Computed values

At the r²SCAN+SOC level, Ti5Ge (Cmmm) shows a calculated Eg of 0.00 eV.
According to PBEsol+SOC, Cr3N (P-6m2) (lattice parameters set to Co3N values) has a calculated Eg of 0.00 eV.
At the DFT-HSE06 level, HfReS2Te2 (P3m1) shows a calculated Eg of 0.00 eV.
According to DFT-r2SCAN, Ni3MgC (Pm-3m) has a calculated Eg of 0.00 eV. As measured, it has a band gap of 0 eV (a metal, no gap).
According to DFT-PBEsol, Cd3SeC3 (P-6m2) has a calculated Eg of 0.00 eV.
At the r²SCAN-L level, HfNi4 (I4/m) (lattice parameters set to TaNi4 values) shows a calculated Eg of 0.00 eV.
At the optB88-vdW level, AgCu2PS4 (I-42m) shows a calculated Eg of 1.23 eV.
According to GW (G0W0 from HSE06), KNbS2 (P-6m2) has a calculated Eg of 1.35 eV.